In experiments on PbSrF6 (P42/mmc), the volume is 15.20 Å³/atom (diffraction). When PbSrF₆ [R3̄] is calculated with HSE06, the mean atomic volume is 22.2 Å³/atom.
When ZrNb4Co [P4/mmm] is calculated with r2SCAN, the calculated electronic band gap is 0.00 eV.
When NiCu₄Pt₂Rh [I4/mmm] (-1% isotropic strain within the (001) plane) is calculated with r2SCAN+SOC, the calculated electronic band gap is 0.00 eV.
When Fe₄CaSb₁₂ skutterudite is calculated with WC, the spin polarization around the Fermi energy is -46.58 % and the maximum local spin moment is 0.546 Bohr magnetons.
When TeAsCl [P3m1] is calculated with MACE-MPA-0+D3(BJ) (machine-learned potential), the polycrystalline shear modulus in the Voigt-Reuss-Hill approximation is 11.88 GPa, the aggregate Young's modulus Y (VRH) is 30.51 GPa, the elastic stiffness constant C11 is 59.91 GPa, the elastic stiffness constant C12 is 22.86 GPa, the elastic stiffness constant C13 is 9.02 GPa and the elastic stiffness constant C33 is 29.07 GPa.
We ran EAM (force field) on Al₉NiMoTa [R3] (under an applied pressure of 5 GPa) and found that its mean atomic volume is 15.4 Å³/atom.
When MoTa [Fd3̄m] is calculated with r2SCAN, the νH is 0.384, the aggregate compressional wave velocity VP is 4.794 km s⁻¹, the transverse sound velocity vt of the polycrystalline aggregate is 2.083 km s⁻¹ and the Debye temperature (elastic) is 274.3 K.
We ran HSE06+D3(BJ) on Sn₂TaSSe₅ [P3m1] (-2.25% isotropic strain within the (0001) plane) and found that its density of states within about 0.2 eV of the Fermi energy is 0.185 states/eV per atom.